PBE+D3(BJ) predicts that WSSe [R3m] (ε_biax = +1.5% in the (0001) plane, all other strains zero) has a calculated smallest valence-to-conduction band gap at the same k-point of 1.623 eV. As measured, WSSe (alloy, P63/mmc) has an optical gap of 1.77 eV (1 layer, micro-photoluminescence peak).

PBE+D3(BJ) predicts that W₃MoSe₈ [Pmm2] has an a of 3.280 angstrom, a unit-cell edge length b of 12.77 angstrom, a lattice constant c of 5.682 angstrom, a calculated density of 8.924 g/cm^3 and an average distance from each atom to its closest neighbor of 2.533 angstrom.

PET-OMAD-S (machine-learned potential) predicts that Al₂CS [R3m] (uniaxial [11̄00] strain of -0.5%) has an atomic volume of 15 A^3/atom.

MACE-MPA-0 (machine-learned potential) gives RbF [P6₃/mmc] an atomic volume of 28 A^3/atom. In the lab, RbF (Fm-3m) shows a volume of 22.43 Å³/atom (diffraction).

DFT-PBE gives MgPb₂S₂Se [Imm2] an atomic volume of 25 A^3/atom.

r2SCAN+D3(BJ) predicts that Hf₂ZrTiO₈ [C222] (ε_biax = +3.6% in the (001) plane, all other strains zero) (remark: doubtful) has a harmonic mean of the directional hole effective masses of 2.364 m_0.

DFT-PBE gives HfSi [Cmmm] a lowest zone-center optical phonon frequency (negative if imaginary) of 98.56 cm-1.

HSE06@PBE gives Na2PtH6 [Fm-3m] (+2% biaxial strain in the (001) plane) a calculated smallest valence-to-conduction band gap at the same k-point of 5.253 eV.

DFT-r2SCAN predicts that SrCaTi₂O₆ [I4̄2m] has a calculated energy band gap of 2.6 eV.

DFT-PBE gives Ba2NbSnO6 [P4/mmm] (-0.8% biaxial strain in the (110) plane) (remark: doubtful) a DOS near EF (about ±0.2 eV) of 0.151 states/eV per atom.

DFT-PBE predicts that V3Mn3Ga2N2 [P-4m2] (-0.5% biaxial strain in the (110) plane) has an a of 3.876 angstrom, a lattice constant c of 7.688 angstrom, a calculated density of 6.974 g/cm^3, an average distance from each atom to its closest neighbor of 2.077 angstrom, a shortest Ga nearest-neighbour distance of 2.664 angstrom and a distance from Ga to its farthest first-shell neighbor of 2.797 angstrom.

DFT-PBEsol gives LiBaAs [P6̄m2] (+1.2% (0001) biaxial strain) a calculated smallest valence-to-conduction band gap at the same k-point of 0.509 eV.